We ran HSE06 on hexagonal diamond Si (P63/mmc) (+2.4% uniaxial strain along [11-20]) (remark: doubtful: the step to a band edge, which was taken from another method's bands, may not hold here) and found that its calculated band gap is 0.59 eV. When unstrained Si (4-layer polytype, P63/mmc) is measured, the band gap is 1.2 eV (optical transmission).
We ran LDA on CdP$_{2}$O$_{6}$ (P-31m) and found that its calculated band gap is 4.35 eV.
When tetragonal MgH$_{2}$ (+4.5% shear strain between [001] and [100]) is calculated with PBEsol on HSE06 bands + SOC, the electron mobility at 300 K (mean over directions) is 108.7 cm²/(V s).
When SrCu$_{2}$As$_{2}$ (I4/mmm) is calculated with PBEsol, the lowest optical phonon at the zone centre (negative if imaginary) is -50.08 cm⁻¹.